Simulation summary

formula	space group	case	observed	method	remark	result
EuK₂SiSe₅	P2₁/c, #14	-	-	GGA-PBE	-	E_form -1.10 eV/atom
K2Hg3Sn2S8	Aea2	-	-	revPBE	-	E_form -0.48 eV/atom
AlTi4N3	P63/mmc	-	volume = 11.33 Å³/atom (diffraction)	revPBE	-	volume 11.5 A^3/atom
PbCl2-type thorium(IV) sulfide	-	-	formation enthalpy = -626 kJ/mol (298.15 K)	HSEsol	-	E_form -2.28 eV/atom
MnP-type IrSi	Pnma	-	-	LAK	-	computed direct band gap 0.41 eV
orthorhombic perovskite NGO	-	-	Debye temperature = 514.2 K (77 K, from elastic constants, ultrasonic elastic constants)	BLYP	-	longitudinal sound velocity 5.86 km s⁻¹; transverse sound velocity 3.17 km s⁻¹; Debye temperature θD 451 K
holmium manganite	P6₃cm, #185	-	-	vdW-DF-cx	-	isotropic shear modulus 72.9 GPa; polycrystalline elastic modulus E 191 GPa; polycrystalline Poisson's ratio ν 0.310; C11 223 GPa; C12 114 GPa; C13 132 GPa
InTi₂C MAX phase	-	-	-	r2SCAN0	-	C33 299 GPa; C44 104 GPa; C66 126 GPa
zinc tungsten oxide	P2/c, #13	-	-	r2SCANh	-	isotropic shear modulus 56.7 GPa; polycrystalline elastic modulus E 152 GPa; polycrystalline Poisson's ratio ν 0.345; C11 250 GPa; C12 113 GPa; C13 128 GPa
hexagonal pentatitanium trisilicide	-	-	shear modulus = 96 GPa (single crystal, Hill average of elastic constants measured by resonance), Young's modulus = 235 GPa (polycrystal, nanoindentation at 50 mN), Poisson's ratio = 0.22 (hexagonal D88 (Mn5Si3 type), single crystal, derived from measured single-crystal elastic constants), C11 = 285 GPa (hexagonal Ti5Si3, 298 K), C12 = 106 GPa (single crystal, rectangular parallelepiped resonance), C13 = 53 GPa	revTPSS	-	isotropic shear modulus 104 GPa; polycrystalline elastic modulus E 253 GPa; polycrystalline Poisson's ratio ν 0.221; C11 306 GPa; C12 119 GPa; C13 55.9 GPa
zircon-type ZrSiO₄	-	using the r²SCAN-relaxed structure	band gap = 6.5 eV (body-centred tetragonal, approximate experimental value)	TASK	-	computed Eg 6.01 eV
AuCu3-type In₃Tm	-	-	volume = 23.72 Å³/atom (diffraction)	PET-OMat (a learned potential that was trained on PBE), at its own relaxed structure and not DFT's	-	volume 24.8 A^3/atom
pyrite-type nickel diselenide	Pa3̄, #205	-	volume = 17.67 Å³/atom (diffraction)	r2SCANh	-	volume 18.7 A^3/atom
clausthalite (lead(II) selenide)	-	-	a = 6.124 Å (298 K)	vdW-DF-cx	-	lattice parameter a 6.115 Å
alpha-manganese(II) molybdate	-	-	formation enthalpy = -284.8 kcal/mol (298 K, solution calorimetry)	PBE+D3	D3 may have made this false	E_form -1.88 eV/atom
L12 Pt₃Cr	Pm3̄m, #221	-	volume = 14.52 Å³/atom (diffraction)	HSE	-	volume 14.9 A^3/atom
caesium tetrachloromercurate	Pnma, #62	-	volume = 35.14 Å³/atom (diffraction)	r2SCAN+D4	-	volume 35.7 A^3/atom
zirconium tungstate	P2₁3, #198	-	bulk modulus = 72.5 GPa (cubic)	r2SCAN0	-	bulk modulus B 106 GPa
cryolite-type potassium hexafluoroyttrate	P2₁/c, #14	-	-	BEEF-vdW	-	volume 20.0 A^3/atom
tetragonal γ-lithium metaaluminate	-	-	a = 5.169, c = 6.267 Å (γ)	PBE+D3	-	lattice parameter a 5.161 Å; c lattice constant 6.248 Å
CsSbS₂	P2₁/c, #14	-	-	r2SCAN, corrected for spin-orbit coupling	-	E_form -0.87 eV/atom
NiSO4·H2O	C2/c	-	bulk modulus = 60 GPa (monoclinic kieserite type (alpha), high-pressure crystallography)	PBE0	-	bulk modulus B 64 GPa
trinickel tellurate	R3, #146	-	a = 5.109, c = 13.767 Å (292 K, diffraction)	B3LYP	-	lattice parameter a 5.156 Å; c lattice constant 13.946 Å
matlockite-type bismuthyl iodide	-	-	-	revPBE	it relaxed far from the starting structure	ω_max(Γ) with LO-TO splitting 455 1/cm
rock-salt NaF	Fm-3m	-	formation enthalpy = -136 kcal/mol (from solid metal and gaseous halogen)	rev-vdW-DF2	-	E_form -2.83 eV/atom
PtTe	R3̄m, #166	-	-	r2SCANh	-	Debye temperature θD 176 K
L21 SnTiPd₂	-	-	-	OFR2	-	magnetic moment per atom 0.00 μB/atom
alpha-niobium(IV) oxide	I4₁/a, #88	-	static permittivity = 17.5 (low-temperature tetragonal, along c, 298 K, IR reflectance oscillator fit)	GGA-PBE	-	static relative permittivity 40.0
Bi₂Sr₂O₅	Pnma, #62	-	-	r2SCAN+D4	-	computed Eg 2.66 eV
wolframite-type indium orthoniobate	-	-	-	vdW-DF2	-	computed direct band gap 3.08 eV
In₂Li₂GeS₆	Cc, #9	-	band gap = 3.45 eV	GGA-PBEsol	-	computed Eg 1.92 eV
ThBa₃Se₇	Imm2, #44	-	-	MS2	-	lattice parameter a 5.816 Å; lattice parameter b 12.510 Å; c lattice constant 9.562 Å